Calculated properties

When orthorhombic nickel(III) oxide (Cmcm, No. 63) is calculated with PBEsol, the net spin moment is 0.37 Bohr magnetons per atom.
When cubic VBiO3 (Pm-3m, No. 221) is calculated with r²SCAN (remark: not the ground state), the net spin moment is 0.36 Bohr magnetons per atom.
We ran HSE06+D3 on rhombohedral fluorine (R-3m, No. 166) (under 8 GPa pressure) (remark: doubtful: two programs disagree under rVV10) and found that its lattice parameter along the a axis is 2.734 Å, its c is 9.986 Å, its average nearest-neighbor distance is 1.384 Å, its shortest center-to-vertex distance in the F coordination polyhedron is 1.384 Å, its longest F bond length in the first coordination shell is 1.384 Å and its volumetric change is -33.30 %.
We ran PBEsol on Ni3Fe (Pmmn) and found that its density of states N(E) averaged over approximately EF ± 0.2 eV is 0.879 states/eV per atom, its spin polarization near EF is -59.80 % and its maximum local spin moment is 2.717 μB. In experiments on Ni3Fe (Pm-3m), the ordered moment is 2.75 μB (for Fe, neutron diffraction).
When orthorhombic Zr2Ti2Ag (Cmmm, No. 65) is calculated with LDA (remark: doubtful: it includes the strain energy of another functional's geometry), the enthalpy of formation is 0.02 eV per atom.
We ran r²SCAN+D3(BJ) on orthorhombic C4H12Si (Pnma, No. 62) (under 8 GPa pressure) and found that its electron band mass is 0.58 m_0.
When orthorhombic Ga5Al2N7 (Imm2, No. 44) (ordered Imm2 structure with 43% unlike-atom pairs) is calculated with HSE06 (remark: doubtful: it includes the strain energy of another functional's geometry), the total energy with respect to the Imm2 configuration with 29% unlike-atom pairs is -1.113 meV/atom.
When rhombohedral lead carbonate (R32, No. 155) is calculated with r²SCAN, the theoretical smallest direct gap is 4.082 eV. As measured, PbCO3 (Pnma) has a band gap of 4.4 eV.
We ran PBEsol+DMFT on Nb7Rh6 (R-3m) and found that its largest local d moment surviving at long times in the paramagnet is 0.172 μB, its max. d-shell μ_inst is 1.756 μB and its quasiparticle mass enhancement factor m*/mb is 1.128.
When cubic Cs2NaCoC6N6 (Fm-3m, No. 225) is calculated with HSE06, the theoretical band-gap energy is 6.85 eV.
We ran MS-PBEl on cubic NbRuCoGa (F-43m, No. 216) (using the NbRuCoAl cell parameters) and found that its net spin moment is 0.25 Bohr magnetons per atom.
When trigonal Pd2Zn3 (P-3m1, No. 164) (under biaxial strain of +1% in the (0001) plane) is calculated with r²SCAN, the density of states N(E) averaged over approximately EF ± 0.2 eV is 0.348 states/eV per atom, the strain energy is 1.688 meV/atom and the mean in-plane stress σ∥ (positive = tensile) is 1.873 GPa.
We ran PBEsol on Ti4AuIn3 (P4/mmm) and found that its density of states N(E) averaged over approximately EF ± 0.2 eV is 0.874 states/eV per atom.
When trigonal Nb2W7 (P-3m1, No. 164) is calculated with PET-OMat-S (machine-learned potential), the mean atomic volume is 16.6 A^3/atom.
When C6H4N2O (P21/c) is calculated with HSE06+D3 (remark: doubtful), the electron band mass is 3.90 m_0.
We ran SCAN on monoclinic HfZrTiPtS8 (P2/m, No. 10) (remark: doubtful: it includes the strain energy of another functional's geometry) and found that its enthalpy of formation is -1.35 eV per atom.
We ran CHGNet 0.3.0 (machine-learned potential) on rhombohedral NiB2SiO6 (R-3, No. 148) and found that its mean atomic volume is 8.4 A^3/atom.
We ran r²SCAN+D3(BJ) on η-AuSn4 (Ccce, No. 68) and found that its density of states N(E) averaged over approximately EF ± 0.2 eV is 0.404 states/eV per atom.
We ran LDA on tetragonal CoAg2Cu (P4/mmm, No. 123) and found that its density of states N(E) averaged over approximately EF ± 0.2 eV is 0.952 states/eV per atom and its maximum local spin moment is 1.703 μB.
When Cu4Hf2Te5S (Cm) is calculated with rev-vdW-DF2 (remark: doubtful: it includes the strain energy of another functional's geometry), the enthalpy of formation is -0.54 eV per atom.
When tetragonal NbCo2Al3 (P4/mmm, No. 123) is calculated with SevenNet-0 (machine-learned potential), the single-crystal elastic constant C44 is 71.26 GPa, the ν_VRH is 0.395, the aggregate compressional wave velocity VP is 6.540 km s⁻¹, the vt (polycrystal) is 2.726 km s⁻¹ and the Debye temperature from elastic wave velocities is 386.2 K.
We ran WC on cubic Pd3CuO (Pm-3m, No. 221) and found that its lowest zone-centre optic mode frequency (negative when imaginary) is 98.90 cm⁻¹.
When C8H32B6CrO2 (P21/c) (at 1.5 GPa) is calculated with optB88-vdW (remark: not the ground state; doubtful: the cells may be in different spin or electronic states, so their differences needn't come from the stated change), the theoretical band-gap energy is 0.94 eV.
We ran GFN1-xTB (tight binding) on rhombohedral ordered Ga0.6Al0.4P0.8As0.2 (R3m, No. 160) and found that its mean atomic volume is 22.2 A^3/atom.